At the DFT-PBEsol level, a (010)-oriented surface of monoclinic Bi2Pb2Te5 (space group Cm, No. 8) (6.3 Å thick film) shows an average nearest-neighbor distance of 2.938 Å, a separation of the film's two opposite outermost atomic planes of 4.130 Å and a shortest interatomic distance of 2.856 Å.
At the PBEsol0 level, In substituting for Al (site 1 of 3) in GaAl3N4 (space group Pmc21) (1 in 12) shows a computed maximum gap around the Fermi energy of 4.964 eV and a computed occupied-unoccupied gap of 4.964 eV. Experiment gives GaAl3N4 (alloy, P63mc) a band gap of 5.2 eV (film, doped, 295 K, photoluminescence).
At the DFT-r2SCAN level, a (001)-oriented surface of monoclinic SnHfO4 (space group P21/m, No. 11) (13.6 Å thick film) shows a VBM depth below vacuum of 6.93 eV.
At the RPBE level, the (11-20) surface of BeZnSe2 (space group P3m1) (5.8 Å film) shows a CBM depth below vacuum of 2.99 eV.
According to DFT-PBEsol, an In substitutional on Zn in rhombohedral Al2Zn3S6 (space group R3, No. 146) (1 out of 9) has a substitution energy E_sub of 1.80 eV.
According to DFT-PBE, a (101)-oriented surface of tetragonal RuNi (space group P4/mmm, No. 123) (12.7 Å thick film) has a workfunction of 5.09 eV.
At the DFT-PBE level, a 2D form of monoclinic VHfSe4 (space group C2/m, No. 12) (1L) shows a N(E) within ~0.2 eV of EF of 0.405 states/eV per atom, a spin polarization P close to the Fermi level of 77.14 % and a maximum local spin moment of 1.606 μ_B.
At the PET-MAD-S 1.6 (machine-learned potential) level, a 2D form of ReMoSe3S shows an alloy formation energy referenced to the corresponding MoReS4 and MoReSe4 sheets of 9.869 meV per atom.
According to PET-OMat-S (machine-learned potential), BaHfGe2Cl (space group Cc) has a Hill shear modulus of 17.26 GPa, a Young's modulus (Voigt–Reuss–Hill average) of 44.14 GPa and a Poisson's ratio (Voigt–Reuss–Hill average) of 0.279.
At the DFT-PBEsol level, a (001)-oriented surface of rutile IrO2 (4.7 Å thick film) shows a workfunction of 4.77 eV.
According to SCAN, orthorhombic CrMoW2C4 (space group Pmm2, No. 25) (remark: doubtful: it includes the strain energy of another functional's geometry) has a formation energy from the elements of -0.02 eV per atom.
According to DFT (LDA), Cd4Te3Se (space group P-43m) has a bulk elastic modulus of 49 GPa.